DFT results

Q: What does r2SCAN+rVV10 give for ordered Zr₀.₅Hf₀.₅N (No. 187) (in the ZrTiN₂ lattice) (remark: doubtful)?
A: The mean Fermi velocity is 5.216 10⁵ m/s.

Task: estimate the PET-OMat-S (machine-learned potential) result for SnSi₅ (No. 119) (remark: without LO-TO splitting).
Answer: top optical phonon 470 cm⁻¹

Task: estimate the PBE result for Rh₂S₃ (No. 167) (at p = 1.5 GPa).
Answer: volume 16 Å³ per atom
Experiment gives Rh2S3 (Pbcn) at ambient pressure a volume of 15.54 Å³/atom (diffraction).

Q: What does PBE give for rock-salt BaO (Fm-3m) (remark: without LO-TO splitting)?
A: The top optical phonon is 87 cm⁻¹.
Experimentally, BaO (Fm-3m) has a highest zone-centre phonon of 146 cm⁻¹ (infrared TO mode).